Calculated properties

Cd<sub>4</sub>Pb<sub>2</sub>S<sub>3</sub>Se<sub>3</sub> (space group P3m1) by GGA-PBEsol -> V/N 29.2 Å3/atom
TiPdNi<sub>2</sub>Si<sub>4</sub> (space group Pm), -1% isotropic strain within the (001) plane by revPBE -> V/N 13.9 Å3/atom
V<sub>2</sub>CoNiSi<sub>8</sub> (space group R3m) by PET-MAD-S 1.6 (machine-learned potential) -> V/N 13.8 Å3/atom
C14 Laves phase TiFe<sub>2</sub> (space group P6<sub>3</sub>/mmc), -3% isotropic strain within the (0001) plane by SevenNet-l3i5 (machine-learned potential) -> V/N 11.9 Å3/atom; vs measured: unstrained TiFe2 (P63/mmc): volume 12.89 Å³/atom (diffraction)
L12 Ni<sub>3</sub>Pd, moments aligned ferromagnetically by r²SCAN -> V/N 11.8 Å3/atom
KBiO<sub>2</sub> (space group R-3m) by r²SCAN -> V/N 17.4 Å3/atom; vs measured: KBiO2 (C2/c): volume 18.92 Å³/atom (diffraction)
SnSi3O8 (space group R3m) by GGA-PBEsol -> V/N 19.5 Å3/atom
Zr<sub>4</sub>CoAu (space group I422) by GGA-PBEsol -> V/N 19.1 Å3/atom
CaPbTi<sub>2</sub>O<sub>6</sub> (space group Pmm2), P = 2.5 GPa by PET-MAD-S 1.6 (machine-learned potential) (remark: doubtful: it relaxed to a cell whose proportions differ from the given one's by over 8%) -> V/N 12.0 Å3/atom
ScSbTe3 (space group Immm) by GGA-PBE -> V/N 31.2 Å3/atom
LaNi<sub>2</sub>Si<sub>2</sub> (space group I4/mmm) by CHGNet 0.3.0 (machine-learned potential) -> V/N 16.4 Å3/atom
Ge<sub>2</sub>Bi<sub>2</sub>S<sub>2</sub>Te<sub>3</sub> (space group Cm) by r²SCAN -> V/N 31.8 Å3/atom
TiVO<sub>4</sub> (space group Cmmm), +2% isotropic strain within the (001) plane by MACE-MPA-0 (machine-learned potential) -> V/N 10.8 Å3/atom
In<sub>4</sub>AlPSb<sub>4</sub> (space group P4mm) by DFT-LDA -> V/N 25.9 Å3/atom
CsLiCdF4 (space group P4/mmm) by GGA-PBE -> V/N 21.0 Å3/atom
ordered Si<sub>1.5</sub>Ge<sub>1.5</sub>N<sub>4</sub> (space group C2) by MACE-MPA-0 (machine-learned potential) -> V/N 10.7 Å3/atom
bcc Ag by DFT-LDA -> V/N 16.4 Å3/atom; vs measured: Ag (Fm-3m): volume 16.87 Å³/atom (diffraction)
Pb2CdSeTe2 (space group I4mm) by PET-MAD-S 1.6 (machine-learned potential) -> V/N 31.0 Å3/atom
BiSb<sub>3</sub>Te<sub>6</sub> (space group R3m) by PET-OMAD-S+D3(BJ) (machine-learned potential) -> V/N 30.1 Å3/atom
ordered ZnS<sub>0.75</sub>Se<sub>0.25</sub> (space group P3m1), -2% isotropic strain within the (0001) plane by Stillinger-Weber (force field) -> V/N 20.2 Å3/atom
antiperovskite Mn<sub>3</sub>InC by r²SCAN+rVV10 (remark: doubtful) -> V/N 13.4 Å3/atom
Zr<sub>5</sub>Sn<sub>3</sub>O (space group P6<sub>3</sub>/mcm) by DFT-LDA -> V/N 18.8 Å3/atom
CuPt-ordered In<sub>0.5</sub>Ga<sub>0.5</sub>P (space group R3m) by DFT-LDA -> V/N 22.4 Å3/atom
Pb<sub>2</sub>ZrSnO<sub>6</sub> (space group I4/m) by GGA-PBE -> V/N 14.1 Å3/atom